Simulation summary

crystal & space group & case & functional & remark & calculated band gap [eV] & lab value \\
\hline
rhombohedral Zn$_{2}$SSe & R3m & (11$\bar{2}$0) face, 5.8 Å thick layer & LDA & - & 2.1 & - \\
TaNb2C3 & I4/mmm & - & GGA-PBE & - & 0.0 & - \\
CoFe & - & (11$\bar{2}$0)-oriented film, around 9 Å in thickness & r2SCAN+rVV10 & doubtful & 0.0 & - \\
orthorhombic Ti$_{4}$NbN$_{5}$ & Immm & - & GGA-PBEsol & - & 0.0 & - \\
2H-WSSe & - & ultrathin sheet, 3-layer slab & vdW-DF-cx & - & 0.4 & WSSe (P3m1): optical gap 1.89 eV (film, 1 layer, 4 K, reflectance contrast and photoluminescence) \\
trigonal Te & P3121 & (0001) surface, 6.0 Å film & r²SCAN & - & 0.4 & bulk Te (P3121): band gap 0.33 eV \\
rhombohedral GeBi$_{2}$Te$_{4}$ & R$\bar{3}$m & ultrathin sheet, thickness 1 layer & HSE & - & 1.4 & bulk GeBi2Te4 (R-3m): band gap 0.18 eV \\
rhombohedral ScSbSe$_{2}$Te & R3m & ultrathin sheet, thickness 1 layer & PBE+D3(BJ) & - & 1.2 & - \\
tetragonal Hf$_{2}$Au & I4/mmm & (001) face, 17.3 Å thick layer & r²SCAN & - & 0.0 & - \\
rhombohedral TiIn$_{3}$O$_{6}$ & R3 & - & RPBE & - & 0.0 & - \\
trigonal Al$_{3}$PAs$_{2}$ & P3m1 & (11$\bar{2}$0) face, 9.9 Å thick layer & HSE03 & - & 1.3 & - \\
bcc indium & - & (110) face, 5.4 Å thick layer & GGA-PBE & - & 0.0 & bulk In (I4/mmm): band gap 0 eV (a metal, no gap) \\
orthorhombic HfTiSi$_{2}$ & Pmn2$_{1}$ & (100) face, 9.2 Å thick layer & r²SCAN & - & 0.0 & - \\
trigonal PbHgTe$_{2}$ & P3m1 & ultrathin sheet, 2-layer slab & rev-vdW-DF2 & - & 0.0 & - \\
hexagonal sodium antimonide & - & - & HSE06@PBE & - & 1.0 & band gap 1.1 eV (hexagonal, Na3As type, n-type) \\
Heusler ScAu$_{2}$In & - & - & WC & - & 0.0 & - \\
NiFe & - & (110)-oriented film, approximately 10 Å thick, with Mn on the outermost Fe sites & GGA-PBEsol & - & 0.0 & - \\
zinc-blende cadmium telluride & - & - & r²SCAN & - & 1.3 & band gap 1.56 eV (0 K) \\
BeZnSTe & Cm & (010) surface, 3.9 Å film & LDA & - & 3.2 & - \\
trigonal HfTe$_{2}$ (hafnium ditelluride) & P$\bar{3}$m1 & ultrathin sheet, 2-layer slab & revPBE & - & 0.0 & - \\
rhombohedral BiSbSeTe$_{2}$ & R3m & ultrathin sheet, 2-layer slab & HSEsol & - & 0.7 & - \\
body-centered cubic potassium & - & (001) face, 13.0 Å thick layer & r2SCAN+rVV10 & - & 0.0 & bulk K (Im-3m): band gap 0 eV (a metal, no gap) \\
cubic potassium borohydride & F$\bar{4}$3m & (110) face, 9.5 Å thick layer & GGA-PBE & - & 5.3 & - \\
In3PAsSb & Imm2 & (010) surface, 4.4 Å film & GGA-PBEsol & - & 1.0 & - \\
orthorhombic VSi & Amm2 & (010) face, 7.5 Å thick layer & revPBE & - & 0.0 & - \\
zinc-blende gallium nitride & F$\bar{4}$3m & - & GGA-PBE & - & 1.5 & band gap 3.3 eV (zincblende, 0 K, direct) \\
trigonal WMoSeTe$_{2}$S & P3m1 & - & LDA & - & 0.5 & - \\
monoclinic BiSb$_{3}$Se$_{2}$TeS$_{3}$ & Cm & - & PBE+D3(BJ) & - & 0.2 & - \\
zinc-blende GaP & F-43m & (110) surface, 7.7 Å film & GGA-PBE & - & 1.3 & bulk GaP (sphalerite, F-43m): band gap 2.24 eV (298 K) \\
CsCl-type LaHg & Pm$\bar{3}$m & (110) face, 8.3 Å thick layer & GGA-PBEsol & - & 0.0 & - \\
antifluorite lithium telluride & Fm$\bar{3}$m & (111) face, 3.7 Å thick layer & GGA-PBE & - & 3.2 & - \\
4H-Ag & P63/mmc & (0001) surface, 16.3 Å film & r2SCAN+D3(BJ) & - & 0.0 & bulk Ag (Fm-3m): band gap 0 eV (a metal, no gap) \\